| formula | symmetry | system | method | remark | result | measured |
|---|---|---|---|---|---|---|
| tetragonal Mn₃BeSi₄ | P4/mmm, #123 | - | isotropic Eliashberg theory in PBEsol | - | superconducting critical temperature T_c from the isotropic Eliashberg equations 0.1 K | - |
| tetragonal AgAl₂AsTe₂ | I4̄m2, #119 | - | r2SCAN meta-GGA | - | ε_∞ (r2SCAN) 7.91 | - |
| tetragonal manganese(II,III) oxide | I4₁/amd, #141 | - | r2SCAN+U | - | modulus of rigidity 50 GPa; Young's modulus of elasticity 133 GPa | - |
| trigonal CsPr₂LuI₂O₁₂ | P3̄, #147 | - | r2SCAN0 | without LO-TO splitting | highest Γ-point phonon frequency 798 cm-1 | - |
| orthorhombic Mg₂InSbTe₂ | Pmn2₁, #31 | - | r2SCAN+rVV10 | - | modulus of rigidity 15 GPa; Young's modulus of elasticity 41 GPa | - |
| orthorhombic BaPb₃Fe₂Nb₂O₁₂ | Aem2, #39 | - | r2SCAN+U, at 0 K, by one route | - | spontaneous electric polarisation (P_s) 55.5 μC cm⁻² | - |
| hexagonal Zr₂TiB₆ | P6/mmm, #191 | - | phonons alone in PBEsol, at 300 K | - | electron mean free path at 300 K 44.7 nm | - |
| orthorhombic Zn₂InOF₅ | Pmn2₁, #31 | - | HSE06 hybrid DFT | - | computed minimum direct energy gap 4.12 eV | - |
| rhombohedral CsPrS₂ | R3̄m, #166 | - | r2SCAN+rVV10 | - | ΔE_f -2.1 eV atom⁻¹ | - |
| trigonal sodium sulfite | P3̄, #147 | - | HSE06+D3 | - | V/N 12 Å^3/atom | volume 13.10 Å³/atom (diffraction) |
| BaCaHg4 | P6/mmm | spin-orbit: if heavy | Eliashberg theory (on r2SCAN's linear response, with PBEsol's spin-orbit correction) | - | clean-limit coherence length (r2SCAN, with any SOC correction) 251 nm; spread of the SC gap Δ(k) over the FS (r2SCAN, incl. any SOC correction) 73 %; λ × mean-squared phonon energy from r2SCAN (SOC correction included, if any) 39 meV² | - |
| Zr4N5 | I4/m | - | r2SCAN meta-GGA | - | ΔE_f -1.8 eV atom⁻¹ | - |
| cubic ScTc₂ | Fd3̄m, #227 | - | r2SCAN meta-GGA | - | theoretical density 7.92 g/cm3; ΔE vs. competing phases 36 meV/atom; E_coh 5.80 eV atom⁻¹; total DOS at the Fermi energy 0.92 per eV per atom | - |
| NaZn9Si2 | I41/amd | - | r2SCAN meta-GGA | - | ΔE_f 0.1 eV atom⁻¹ | - |
| triclinic Cs₂CuVTe₃S | P1̄, #2 | - | r2SCAN meta-GGA | - | V/N 36 Å^3/atom | - |
| orthorhombic mercury gallium telluride | P2₁2₁2₁, #19 | - | G0W0 from r2SCAN (with r2SCAN's spin-orbit coupling added) | - | computed direct bandgap E_g,dir (G0W0 with SOC) 1.23 eV; computed energy difference between the lowest direct and fundamental quasiparticle gaps (G₀W₀ including spin–orbit coupling) 0.00 eV | - |
| Ca2Mg(CO3)3 | Cc | - | r2SCAN meta-GGA | - | total magnetic moment per atom 0.0 μB/atom | - |
| triclinic Sr₂B₆O₁₁ | P1̄, #2 | - | HSE06 hybrid DFT | - | computed minimum direct energy gap 6.98 eV | - |
| Ba2Ge4Te3Se7 | Ima2 | - | r2SCAN+rVV10 | - | ΔE_f -0.8 eV atom⁻¹ | - |
| ZnInAl3As4Se | Cm | - | HSE06 hybrid DFT | - | computed band gap 1.9 eV | - |
| trigonal PtHf₁₁S₂₄ | P3̄1m, #162 | temperature: 300 | r2SCAN+rVV10 | - | 4-phonon to total scattering rate ratio for heat-carrying modes (phonon BTE, r2SCAN, 300 K) 5.5 %; phonon MFP at 50% of cumulative κ_L at 300 K from the Boltzmann transport equation with r2SCAN 134.0 nm | - |
| orthorhombic K₂CdSnTe₂Se₂ | Fmm2, #42 | - | HSE06 hybrid DFT | - | computed minimum direct energy gap 2.29 eV; computed band gap with SOC 1.99 eV; theoretical density 4.57 g/cm3; ΔE vs. competing phases 13 meV/atom | - |
| trigonal LaCrTeO₆ | P3̄1c, #163 | - | r2SCAN+U | - | largest site-resolved magnetic moment 2.43 μB; saturation magnetisation μ_0M_s 0.00 T; energy change from FM to the most stable non-FM ordering -5 meV per magnetic atom | - |
| fcc copper | - | - | r2SCAN, Reuss's bound at 300 K | - | r2SCAN Reuss-averaged bulk modulus at 300 K 152.5 GPa | bulk modulus 137 GPa (fcc, 298 K) |